Task: estimate the LDA result for tetragonal F4HgZn (I4_1/amd).
Answer: volume 12 Å³ per atom

Q: What does PBE give for tetragonal CdTe2Zn (P-4m2)?
A: The hole mass (harmonic mean over directions) is 0.174 m_e.

Q: What does LDA give for trigonal PtS2 (P-3m1) (-1.6% biaxial strain in the (0001) plane)?
A: The volume is 16 Å³ per atom.
When unstrained PtS2 (P-3m1) is measured, the volume is 18.26 Å³/atom (diffraction).

Q: What does revTPSS give for tetragonal Al9Nb3Ti4 (P4/mmm) (-3% biaxial strain in the (001) plane)?
A: The density of states within about 0.4 eV of the Fermi level is 0.621 states/eV per atom and the mean in-plane stress, positive in tension is -7.352 GPa.

Task: estimate the LDA result for orthorhombic N3NaSi2 (Cmc2_1) (+1.12% shear strain between [100] and [001]).
Answer: calculated band gap 4.5 eV

Q: What does PBE give for CuAu-ordered GaAlAs2 (P-4m2)?
A: The volume is 24 Å³ per atom.

Task: estimate the PBE0@PBE result for InGaO3 (Cm) (+0.75% uniaxial strain along [010]).
Answer: calculated smallest direct gap 3.813 eV
In the lab, unstrained InGaO3 (β-Ga2O3 type, C2/m) shows a band gap of 3.3 eV (approximate).

Task: estimate the Stillinger-Weber (force field) result for tetragonal S2Se3Zn5 (I-4m2) (+0.5% biaxial strain in the (100) plane).
Answer: energy relative to the unstrained cell 0.417 meV/atom and mean in-plane stress, positive in tension 0.618 GPa